Benchmark for Zr2CoH5 (P4/ncc)

### Volume
| source | value | notes |
|---|---|---|
| r²SCAN | 8.38 Å³/atom | calculated |
| expt. | 8.40 Å³/atom | diffraction |